First-principles data

PET-OMat-S+D3(BJ) (machine-learned potential) gives hexagonal chromium disilicide a lowest optical phonon frequency at Γ (imaginary shown as negative) of 217.8 1/cm.

PBE+D3(BJ)+SOC gives α-tin in Fd-3m, No. 227 (+3% uniaxial strain along [111], other dimensions held) a DOS near E<sub>F</sub> (about ±0.2 eV) of 0.082 states/eV per atom.

HSE06 gives lanthanum scandate in I4/mcm, No. 140 a calculated band gap of 4.71 eV. In experiments on LaScO3 (Pnma), the band gap is 6.0 eV (onset of optical conductivity).

SevenNet-l3i5 (machine-learned potential) predicts that Co<sub>7</sub>Mo<sub>3</sub>Nb<sub>2</sub>Zr in R3m, No. 160 has a G<sub>H</sub> of 66.86 GPa, a VRH-averaged elastic modulus E of 182.6 GPa, an elastic stiffness constant C<sub>11</sub> of 318.9 GPa, an elastic stiffness constant C<sub>12</sub> of 175.6 GPa, an elastic stiffness constant C<sub>13</sub> of 176.3 GPa and an elastic stiffness constant C<sub>33</sub> of 348.6 GPa.

MACE-MPA-0 (machine-learned potential) predicts that bismuth nickelate in R3c, No. 161 (remark: doubtful: it relaxed to a cell whose proportions differ from the given one's by over 8%) has a volume per atom of 12.7 A^3/atom.

vdW-DF-C09 gives Al<sub>3</sub>B<sub>5</sub>N<sub>8</sub> in Imm2, No. 44 (at 1.5 GPa) (remark: doubtful) a hole eff. mass (directional harmonic avg.) of 1.147 m_e.

r2SCAN predicts that orthorhombic platinum silicide in Pnma, No. 62 (at 12 GPa) has a DOS near E<sub>F</sub> (about ±0.2 eV) of 0.214 states/eV per atom.

PBE predicts that TaBaS<sub>3</sub> in P6<sub>3</sub>/mmc, No. 194 has a DOS near E<sub>F</sub> (about ±0.2 eV) of 0.269 states/eV per atom.

PBEsol predicts that Sc2GaN3 in Immm has a calculated minimum direct band gap of 1.641 eV.

PBEsol gives MnTaB<sub>4</sub> in R3m, No. 160 (-1% biaxial strain in the (0001) plane) a strain along the (0001) plane normal of 0.539 %.

PBEsol gives Zn<sub>7</sub>S<sub>4</sub>Se<sub>3</sub> in R3m, No. 160 (+0.75% biaxial strain in the (0001) plane) an a of 3.899 Å, a lattice parameter c of 66.30 Å, a calculated density of 4.696 g/cm³, a mean nearest-neighbour (NN) spacing of 2.356 Å, a shortest center-to-vertex distance in the Se coordination polyhedron of 2.413 Å and a longest Se–neighbour distance in the first coordination sphere of 2.448 Å.

PBE predicts that LiAg<sub>5</sub>F<sub>6</sub> in P-3m1, No. 164 (-2% biaxial strain in the (0001) plane) has an a of 3.080 Å, a lattice parameter c of 19.73 Å, a calculated density of 6.765 g/cm³, a mean nearest-neighbour (NN) spacing of 2.390 Å, a shortest center-to-vertex distance in the Ag coordination polyhedron of 2.489 Å and a longest Ag–neighbour distance in the first coordination sphere of 2.520 Å.